Simulation summary

compound  space group  case  functional  result  expt.
ordered Hf₀.₂₅Ti₀.₇₅O₂  P2  -  GW (G₀W₀@PBEsol)  calculated band gap 4.47 eV  -
NbS₂ (niobium disulfide)  -  two-dimensional (2D) nanosheet, +3% equibiaxial in-plane strain  DFT-PBE  lowest optical phonon at the zone centre (negative if imaginary) 185.2 cm⁻¹  -
VSnS4  Cmmm  at 3 GPa  DFT-PBE  density of states within about 0.2 eV of the Fermi level 0.350 states/eV per atom; spin polarisation near the Fermi level 63.82 %; largest spin moment on one atom 1.140 μB  -
Sr2ScTaO6  P4/mmm  -  DFT-PBEsol  volume 13.2 Å³/atom  -
WN (tungsten mononitride)  P6₃mc  (0001) in-plane biaxial strain of +4.5%  DFT-PBEsol  volume 12.2 Å³/atom  unstrained WN (P-6m2): volume 10.23 Å³/atom (diffraction)
TaMoSe₄  -  two-dimensional (2D) nanosheet, uniaxial strain of -3% in the sheet plane, transverse to the shortest primitive vector  PET-MAD-S 1.6 (machine-learned potential)  lowest optical phonon at the zone centre (negative if imaginary) 90.88 cm⁻¹  -
Nb₂TiVSe₈  C2/m  (001) in-plane biaxial strain of -0.75%  DFT-PBEsol  lattice constant a 11.11 Å; lattice constant b 6.774 Å; lattice constant c 6.431 Å; density 6.286 g/cm³; mean distance to the nearest neighbour 2.502 Å; shortest distance from Se to its first shell of neighbours 2.466 Å  -
GaAlO₃  Cm  (001) in-plane biaxial strain of -0.75%  PBEsol+D3(BJ)  calculated smallest direct gap 3.288 eV  GaAlO3 (alloy, R-3c): band gap 6.45 eV (film, XPS energy-loss onset)